Q: What does DFT (PBEsol) give for MgZnTe2 (magnesium zinc telluride) (P3m1, No. 156) (+1.5% biaxial strain in the (11-20) plane) (remark: doubtful)?
A: The average electronic part of the relative permittivity is 7.260 and the static refractive index n(0) averaged over directions is 2.695.

When Cr2Te3 (P-31c) is measured, the volume is 24.27 Å³/atom (diffraction).
Q: What does DFT-LDA give for Cr2Te3 (chromium telluride) (R-3, No. 148)?
A: The mean atomic volume is 22 Å^3/atom.

Task: estimate the DFT-LDA result for W2S3Se (P-6m2, No. 187) (P-6m2 order with 20% unlike pairs) (remark: doubtful: it includes the strain energy of another functional's geometry).
Answer: total energy with respect to the P3m1-ordered phase 0.855 meV/atom

Task: estimate the DFT-LDA result for intermetallic InBi (R-3m, No. 166).
Answer: formation energy per atom 0.1 eV atom⁻¹